Compound	Symmetry	System	experiment	Method	Remark	Highest phonon wavenumber at q = 0 (without LO–TO splitting) [cm-1]
BaPdSnSi2	I4mm, tetragonal	shear strain of +1.5% between the [001] and [110] directions	-	HSE06	without LO-TO splitting	282
Cu3O	P-31m, trigonal	-	-	SevenNet-l3i5 (machine-learned potential)	doubtful: it relaxed to a cell whose proportions differ from the given one's by over 8%; without LO-TO splitting	353
AgAuS2	C2/m, monoclinic	-	-	PBEsol	without LO-TO splitting	321
AcScWO6	P312, trigonal	-	-	r2SCAN+D3(BJ)	without LO-TO splitting	803
FePt2Ni	P4/mmm, tetragonal	-0.75% axial strain in the [001] direction	-	MACE-MPA-0 (machine-learned potential)	without LO-TO splitting	208
B2 PdCu	Pm-3m, cubic	-	-	LDA	without LO-TO splitting	230
Bi2VSbO8	I-4, tetragonal	under 5 GPa	-	PBEsol	without LO-TO splitting	783
Y2ZnIn	P4/mmm, tetragonal	-	-	HSE06	without LO-TO splitting	156
CsCl-type LaZn	-	-	-	PBEsol+SOC	without LO-TO splitting	122
SrPbC4N4S4	C2, monoclinic	fixed BaPbC4N4S4 cell	-	PBEsol	without LO-TO splitting	2030
Hf3Fe2Ni	P4/mmm, tetragonal	+3% axial strain in the [100] direction	-	HSE06	without LO-TO splitting	245
Hf3Zn2In	P4/mmm, tetragonal	-	-	PBEsol	without LO-TO splitting	189
Hf2InAlC	P4/mmm, tetragonal	-	-	PET-OMAD-S (machine-learned potential)	without LO-TO splitting	740
kesterite Cu2ZnSnSe4	I-4	-2% biaxial strain in the (001) plane	unstrained Cu2ZnSnSe4 (I-4): highest zone-centre phonon 236 cm⁻¹ (powder, Raman)	PBEsol	without LO-TO splitting	228
BaNi2Cd	R-3m, rhombohedral	-	-	MACE-MPA-0 (machine-learned potential)	without LO-TO splitting	193
AlGaO2Cl2	Pmm2, orthorhombic	-	-	LDA	without LO-TO splitting	782